| compound | symmetry | method | theoretical band gap [eV] | expt. |
|---|---|---|---|---|
| YMg5Al9C10 | P1 | r2SCANh | 2.36 | - |
| aluminum tantalate | C2/m | HSE06 hybrid DFT | 5.78 | - |
| S₆Ta₃Y | P6₃22 | HSE06 hybrid DFT | 0.90 | - |
| PbAs2O6 | P-31m | r2SCAN meta-GGA | 3.02 | - |
| GdMgRuB6 | Pbam | r2SCAN meta-GGA | 0.10 | - |
| AlC₂N₄Na | Pbcn | B3LYP | 5.33 | - |
| Pb4MgTeSe4 | I4/m | HSE06 hybrid DFT | 1.27 | - |
| Cd₂OS | I4̄2d | HSE06 hybrid DFT | 1.32 | - |
| Cl₂Cs₂F₂O₂W | Imm2 | HSE06 hybrid DFT | 5.22 | - |
| Cd2PCl | I-42d | HSE06 hybrid DFT | 1.94 | - |
| BaCaS₄SeSnSr₂ | Cmc2₁ | TASK | 1.66 | - |
| AgBiGe₂Se₄ | Cm | HSE06 hybrid DFT | 0.80 | - |
| Bi₂O₉Ti₃ | C2/c | r2SCANh | 3.27 | - |
| CuAuSiTe3 | Cm | HSE06 hybrid DFT | 0.82 | - |
| potassium cuprate(III) | Pmmm | HSE06 hybrid DFT | 2.59 | - |
| Al₆La₄O₂₄SiSr₄W | P4mm | HSE06 hybrid DFT | 3.74 | - |
| Cu₇La₆O₁₄Sc | R3̄ | HSE06 hybrid DFT | 3.74 | - |
| super-Cmcm indium antimonide | - | r2SCAN+rVV10 | 0.00 | InSb (sphalerite, F-43m): band gap = 0.17 eV (300 K, direct) |
| Al₂MgP₄Si | Cm | DD-r2SCANH | 2.72 | - |
| Sb2O2BrF | P-1 | r2SCAN+rVV10 | 2.94 | - |
| BaNi₂P₂ | I4/mmm | r2SCAN meta-GGA | 0.00 | band gap = 0 eV (a metal, no gap) |
| As₄Hg | P2₁2₁2₁ | HSE06 hybrid DFT | 1.12 | - |
| AlAuZr | F4̄3m | HSE06 hybrid DFT | 0.86 | - |
| ordered W₀.₅Mo₀.₅S₂ | P6̄m2 | DD-r2SCANH with spin-orbit coupling | 1.36 | W0.5Mo0.5S2 (alloy, P63/mmc): band gap = 1.4 eV (photoluminescence at ambient conditions) |
| AsKSiTe | Pca2₁ | HSE06 hybrid DFT | 2.11 | - |
| FLiBe | Cmcm | HSE06 hybrid DFT | 10.56 | - |
| Ga₃In₂La₃O₁₂ | Ia3̄d | HSE06 hybrid DFT | 4.57 | - |
| LaHfTaO6 | Pna21 | HSE06 hybrid DFT | 5.73 | - |
| magnesium orthogermanate | Imma | G0W0 with spin-orbit coupling | 6.07 | Mg2GeO4 (spinel, Fd-3m): optical gap = 5.1 eV (film, spectroscopic ellipsometry) |
| CsRhTe2 | R-3m | HSE06 hybrid DFT | 1.17 | - |
| ordered Mg₀.₅Zn₀.₅S | I4̄2d | HSE06 hybrid DFT | 3.94 | - |
| Fe₂MnPt | P4/mmm | r2SCAN meta-GGA | 0.00 | - |